First-principles data

| compound | symmetry | measured | theory | average volume per atom [Å^3/atom] |
|---|---|---|---|---|
| FeB-type thorium monosilicide | - | volume = 24.08 Å³/atom (diffraction) | PBEsol | 23.5 |
| CeNi2Al3 | No. 191 | - | HSE06 | 16.6 |
| ThSi2-type uranium disilicide | - | volume = 18.14 Å³/atom (diffraction) | revTPSS | 17.5 |
| BaCuSF | P4/nmm | - | LDA | 17.6 |
| CdI2-type titanium dichloride | - | - | vdW-DF3-opt2 | 19.0 |
| NaAsS2 | No. 14 | volume = 23.00 Å³/atom (diffraction) | optB86b-vdW | 23.0 |
| yttrium tetraboride (YB4) | No. 127 | volume = 10.16 Å³/atom (diffraction) | B3LYP | 10.2 |
| CaFeSi2O6 | No. 15 | volume = 11.27 Å³/atom (298 K, diffraction) | PBE+D3 | 11.2 |
| L12 ScRh3 | - | volume = 14.93 Å³/atom (diffraction) | r2SCAN | 14.8 |
| zirconium silicon sulfide (ZrSiS) | No. 129 | volume = 16.95 Å³/atom (diffraction) | rev-vdW-DF2 | 17.0 |
| Ti2AlC MAX phase | P63/mmc | - | PBEsol | 13.6 |
| half-Heusler MnIrSn | - | volume = 19.69 Å³/atom (diffraction) | LDA | 17.9 |